Calculated properties

crystal & symmetry & system & theory & remark & result & experimental value \\
\hline
scandium orthoniobate & #14 & - & PBEsol & - & mean bond length between the Sc site and its 6 nearest neighbours 2.155 Å & - \\
NbZrHf$_2$N$_4$ & #65 & - & PBEsol & - & E$_f$ -1.72 eV/atom & - \\
In2SeS & Pmn21 & - & r2SCAN & - & hole conductivity effective mass (directional harmonic mean) 0.574 m0 & - \\
Ga$_4$In$_4$S$_3$Se$_5$ & #156 & - & PET-OMat-S+D3(BJ) (machine-learned potential) & - & incompressibility 30 GPa & - \\
AlB2As3 & P-3m1 & at 3 GPa & r²SCAN+rVV10 & - & density of states within about 0.4 eV of the Fermi energy 0.308 states/eV per atom & - \\
Co$_6$FeMn & #123 & +1.6% (110) biaxial strain, out-of-plane dimension fixed & PBEsol & doubtful & density of states within about 0.2 eV of the Fermi energy 1.216 states/eV per atom; spin polarization near the Fermi level -58.88 %; largest atomic spin magnetic moment 2.609 μ_B; energy relative to the unstrained structure 8.222 meV atom⁻¹; average in-plane stress (tensile positive) 7.663 GPa & - \\
CsCl-type LiPd & Pm-3m & - & MACE-MPA-0 (machine-learned potential) & - & cell volume per atom 13.5 Å³/atom & volume 13.19 Å³/atom (diffraction) \\
NbWMoS6 & - & sheet & PBE & - & average nearest-neighbor distance 2.424 Å; thickness t measured between outermost atomic centres 3.138 Å; unit cell dimension a 3.250 Å; lattice constant b 16.92 Å; mean bond length between the Mo site and its 6 nearest neighbours 2.422 Å & - \\
Ca2ScNbO6 & Pmm2 & - & MACE-MPA-0 (machine-learned potential) & without LO-TO splitting & maximum zone-center phonon frequency (no LO-TO splitting) 764 1/cm & - \\
LaSbAl$_2$O$_6$ & #155 & - & PBE & - & E$_f$ -2.63 eV/atom & - \\
AlAg & #198 & - & PBE & - & cell volume per atom 17.1 Å³/atom & AlAg (R-3m): volume 17.18 Å³/atom (diffraction) \\
GaScB$_2$N$_4$ & #111 & +1.6% strain applied along the [110] axis & GW (G₀W₀@PBE) & - & calculated direct gap E$_g$,dir 3.694 eV & - \\
ordered WSe$_{0.75}$Te$_{1.25}$ & #6 & - & optB88-vdW & - & density of states within about 0.4 eV of the Fermi energy 0.258 states/eV per atom & - \\
NbGa$_2$SbO$_8$ & #8 & in the unit cell of Al$_2$NbSbO$_8$ & r²SCAN+D3(BJ) & - & average ε$_∞$ 3.905; orientationally averaged refractive index in the long-wavelength limit 1.976 & - \\
CoNiSi4 & C2/m & +6.75% shear strain between [010] and [001] & PBE & - & density of states within about 0.4 eV of the Fermi energy 0.188 states/eV per atom; energy relative to the unstrained structure 15.07 meV atom⁻¹; τ$_{shear}$ 5.357 GPa & - \\
WSSe & #164 & - & GFN1-xTB (tight binding) & - & C33 80.54 GPa; C44 14.54 GPa; Hill-averaged Poisson ratio 0.232 & - \\
ZrLaNO$_2$ & #51 & under an applied pressure of 2.5 GPa & r2SCAN & - & cell volume per atom 14.2 Å³/atom & - \\
Fe$_3$LaB$_4$O$_{12}$ & #155 & biaxial ε$_∥$ = +0.75%, (0001) plane & r2SCAN & not the ground state & largest atomic spin magnetic moment 4.190 μ_B; energy relative to the unstrained structure 1.202 meV atom⁻¹; average in-plane stress (tensile positive) 2.786 GPa & - \\
ordered In$_{0.25}$Ga$_{0.75}$Se & #156 & - & PBE0@PBE & - & calculated bandgap energy 1.91 eV & - \\
LaCrGe3 & P63/mmc & +1.5% biaxial strain in the (11-20) plane & PBE & - & cell volume per atom 19.7 Å³/atom & unstrained LaCrGe3 (P63/mmc): volume 19.20 Å³/atom (295 K, diffraction) \\
C16 NiZr$_2$ & #140 & -1.5% strain applied along the [100] axis & EAM (force field) & - & cell volume per atom 17.8 Å³/atom & unstrained NiZr2 (I4/mcm): volume 18.47 Å³/atom (diffraction) \\
AlGa$_2$AsSb$_2$ & #156 & - & WC & - & E$_f$ -0.17 eV/atom & - \\
SnZrSrBaO$_6$ & #216 & - & PBEsol & - & unit cell dimension a 8.242 Å; mass per unit volume 6.298 g/cm³; average nearest-neighbor distance 2.226 Å; shortest Zr–neighbor distance in the first coordination shell 2.068 Å; distance from zirconium to the furthest atom in its first coordination sphere 2.068 Å & - \\
ReMoS$_2$Se$_2$ & #187 & biaxial ε$_∥$ = -1%, (0001) plane & r²SCAN+D3(BJ) & - & density of states within about 0.2 eV of the Fermi energy 0.411 states/eV per atom; energy relative to the unstrained structure 2.002 meV atom⁻¹; average in-plane stress (tensile positive) -1.750 GPa & - \\